Computed values

crystal; symmetry; system; experimental value; functional; calculated bandgap energy [eV]
Ta2O5; Fm-3m, no. 225; -; Ta2O5 (phase not stated): band gap 4.0 eV (n-type); HSE; 4.60
V19S36; P1, no. 1; -; -; r²SCAN; 0.00
Na3CuSe2; R-3c, no. 167; -; -; DD-r2SCANH with spin-orbit coupling; 3.75
BaCd18Zn17Se36; Fmm2, no. 42; -; -; HSEsol; 1.78
Cr2Ge3O12; C2/c; -; -; r2SCAN+rVV10; 1.44
Rb2CdZnH2Te2; P2_1/m, no. 11; -; -; an optimally tuned hybrid with spin-orbit coupling; 3.45
CeTh7O16; R-3m; -; -; HSE; 3.53
SrCu6In6; Immm, no. 71; -; -; r²SCAN; 0.00
In4SbAs3; Cmcm; -; -; HSE; 0.43
m-Li2ZrO3; -; start: r²SCAN; smallest direct gap 5.5 eV (powder, UV-vis diffuse reflectance); GW (G0W0 from r2SCAN); 6.32
La2N2S; C2/c, no. 15; -; -; r²SCAN; 0.81
K3Gd3O5NH; Cmc2_1, no. 36; -; -; HSE; 4.63
HgAsO3I; R-3, no. 148; -; -; HSE; 1.66
Zn8Ga4TaSb3N16; P1, no. 1; -; -; HSE; 2.34
Ca4MgTeSe4; I4/m, no. 87; -; -; HSE06 with spin-orbit coupling; 2.72
Rb2BeSiTe2Se2; Cc, no. 9; -; -; HSE; 2.48
BaSb2P; C2/m, no. 12; -; -; r2SCAN+rVV10; 0.00
Ba3Ge2S2; P2/c, no. 13; -; -; HSE; 0.49
Ba18AgN6F17; P1, no. 1; -; -; DD-RSH-CAM with spin-orbit coupling; 2.64
CdIn4As4Se; R3m; -; -; HSE; 0.44
GdBi23Se30S6; Cm, no. 8; -; -; HSE; 0.70
AcCo2Si2; Pnma, no. 62; -; -; r²SCAN; 0.00
V4Ge2C3; P63/mmc; -; -; r²SCAN; 0.00
La2Ti2Si2O11; P2_1/c, no. 14; -; -; r²SCAN; 2.35